Calculated properties

1. AuHSe (space group Aem2): PET-OMat-S+D3(BJ) (machine-learned potential) volume 19.6 Å³ per atom
2. SrMg$_5$ (space group F-43m): PET-OMAD-S (machine-learned potential) volume 26.6 Å³ per atom
3. Ca$_3$Cu$_2$Zn$_2$P$_4$ (space group P-3m1), -3% strain applied along the [0001] axis: PET-MAD-S 1.6 (machine-learned potential) volume 18.3 Å³ per atom [expt.: unstrained Ca3Cu2Zn2P4 (P-3m1): volume = 18.71 Å³/atom (diffraction)]
4. brookite TiO$_2$ (space group Pbca), -0.8% strain applied along the [001] axis: r2SCAN+D3(BJ)-ATM volume 10.6 Å³ per atom [expt.: unstrained TiO2 (Pbca): volume = 10.72 Å³/atom (diffraction)]
5. Cu₂SnGaP₄ (space group #82): DFT (PBEsol) volume 19.5 Å³ per atom
6. KHS (space group R3m): HSE06 hybrid DFT volume 23.8 Å³ per atom
7. In3BP4 (space group R3m): r2SCAN meta-GGA volume 22.3 Å³ per atom
8. IrAl$_5$ (space group Pmmm): r2SCAN meta-GGA volume 14.9 Å³ per atom